DFT results

GaAlO₃ in R3m / PBEsol+D3 / average volume per atom: 10 Å³ per atom
lanthanum lutetium oxide in P3m1, at 3 gigapascals / PET-OMat-S (machine-learned potential) / average volume per atom: 14 Å³ per atom
Ca₃SiO in Imma / r²SCAN / average volume per atom: 21 Å³ per atom [lab value: Ca3SiO (Pnma): volume 20.98 Å³/atom (diffraction)]
PdTeSe in Pmn21 / LDA / average volume per atom: 22 Å³ per atom
Ca₃InO in Pm3̄m, at 2 gigapascals / rMS-RPBEl / average volume per atom: 23 Å³ per atom
Ge₃Si in P3m1 / PET-OMat-S (machine-learned potential) / average volume per atom: 23 Å³ per atom
Cs₂MgH₄ in I4/mmm, uniaxial strain ∥ [100]: +0.8% / PBEsol / average volume per atom: 19 Å³ per atom [lab value: unstrained Cs2MgH4 (Pnma): volume 23.59 Å³/atom (diffraction)]
GaBNP in Pmc21, -1.2% uniaxial strain along [100] / PET-MAD-S 1.6+D3(BJ) (machine-learned potential) / average volume per atom: 12 Å³ per atom
In4NPSb2 in I-4 / SG4 / average volume per atom: 26 Å³ per atom
SrCuAgGeS₃Se in P1, at 4 gigapascals / PBEsol / average volume per atom: 20 Å³ per atom
PbMgSnHgTe₄ in P2/m / LDA / average volume per atom: 29 Å³ per atom
KClF₂ in R3̄m / r²SCAN+D4 / average volume per atom: 23 Å³ per atom
Ba₂ICl₃ in Cm / r²SCAN+rVV10 / average volume per atom: 34 Å³ per atom
zinc metasilicate in R3c / HISS / average volume per atom: 8 Å³ per atom [lab value: ZnSiO3 (C2/c): volume 11.05 Å³/atom (diffraction)]
Au₂InSn₃ in P4̄m2 / MACE-MPA-0 (machine-learned potential) / average volume per atom: 26 Å³ per atom
KNaCa₂Cl₂Br₄ in Amm2 / r²SCAN / average volume per atom: 29 Å³ per atom
CaGeF₆ in R3̄ / HSE06 / average volume per atom: 16 Å³ per atom
Ga₃AlP₂As₂ in Fmm2 / r²SCAN / average volume per atom: 22 Å³ per atom
AgAuAl₂ in P4mm / EAM (force field) (remark: doubtful: it relaxed to a cell whose proportions differ from the given one's by over 8%) / average volume per atom: 17 Å³ per atom
vanadium monosulfide in Cm / r²SCAN / average volume per atom: 14 Å³ per atom [lab value: VS (P63/mmc): volume 14.21 Å³/atom (diffraction)]
In5Cu in P-3m1 / r²SCAN+SOC / average volume per atom: 24 Å³ per atom
Ge₄S₂SeTe in P4mm / r²SCAN / average volume per atom: 23 Å³ per atom
Lu₄Cu₄O₄SSe₃ in P4mm / PBEsol / average volume per atom: 15 Å³ per atom
Zr2TiS6 in C2/m / r²SCAN+rVV10 / average volume per atom: 22 Å³ per atom